DFT results

Within DFT-PBE, WO3 (R-3c) is found to have a volume of 14.0 Å3/atom. Experiment gives WO3 (P21/c) a volume of 13.22 Å³/atom (diffraction).
Within DFT (r2SCAN), kappa-Fe₃AlC is found to have a magnetic moment of 1.16 μB per atom.